First-principles data

| Compound | Symmetry | Case | Method | Remark | Ionization energy [eV] | lab value |
|---|---|---|---|---|---|---|
| wurtzite AlAs | P63mc | (11-20) surface, 6.0 Å film | rSCAN | - | 5.78 | AlAs (F-43m): ionisation energy = 6 eV |
| bismuth sulfobromide | P21/m | two-dimensional (2D) nanosheet, 2-layer-thick film | HISS | - | 7.33 | - |
| In2Te3 | R-3c | (0001) surface, 6.7 Å film | TASK | - | 5.39 | - |
| CsCeS2 | R-3m | (11-20) surface, 4.2 Å film | HSE06 hybrid DFT | - | 4.34 | - |
| ordered Cd0.6Zn0.4Te(010) | Cm | t_film = 8.9 Å | r2SCAN meta-GGA | - | 5.52 | - |
| CdZn2SeTe2(100) | I-4m2 | t_film = 4.3 Å | r2SCAN+D4 | - | 5.43 | - |
| BeCdO2(110) | I-42d | t_film = 4.9 Å | DFT (PBEsol) | - | 5.87 | - |
| Sc2CrF8(110) | C2/m | t_film = 10.2 Å | PBEsol+U | - | 6.77 | - |
| Rb2NbO3F | - | slab model of the (100) surface, ≈10 Å thick, Rb → Cs substitution at the outermost Rb sites | r2SCAN meta-GGA | - | 3.52 | - |
| KCO2H | Cmcm | (100) surface, 5.8 Å film | HLE17 | - | 8.76 | - |
| SrZn2P2(11-20) | P-3m1 | t_film = 4.0 Å | HLE16 | - | 5.16 | SrZn2P2 (P-3m1): ionisation energy = 5 eV (powder, photoelectron yield spectroscopy) |
| NaLaSe2 | R-3m | (10-10) surface, 12.5 Å film | DFT-LDA | - | 4.85 | - |
| BiSb3S2Te4 | Pm | two-dimensional (2D) nanosheet, number of layers: 1 | HSEsol | doubtful | 5.43 | - |
| BaTeI(010) | Immm | t_film = 13.0 Å | EV93 | - | 4.54 | - |
| CsBr2(110) | I4/mmm | t_film = 13.8 Å | HSE06 hybrid DFT | - | 6.28 | - |
| BeCdSSe | P3m1 | (11-20) surface, 9.5 Å film | mTASK | - | 5.56 | - |
| Sc4GeTe4(110) | C2/m | t_film = 7.6 Å | DFT-LDA | - | 4.80 | - |
| CdAl4Sb4S | R3m | (11-20) surface, 8.7 Å film | WC | - | 4.97 | - |
| nickel metavanadate(010) | Amm2 | t_film = 10.7 Å | r2SCAN meta-GGA | - | 7.64 | - |
| alumina(010) | P21/c | t_film = 6.0 Å | HSE06 hybrid DFT | - | 8.68 | - |
| cobalt pyrophosphate(010) | P21/c | t_film = 4.8 Å | HISS | not the ground state | 8.73 | - |
| CdAlSbS(11-20) | R3m | t_film = 4.3 Å | N12 | - | 5.24 | - |
| BaSiSe3(001) | C2/m | t_film = 10.7 Å | vdW-DF3-opt1 | - | 5.17 | - |
| wolframite indium tantalate(001) | - | t_film = 5.2 Å | HSEsol | - | 8.12 | - |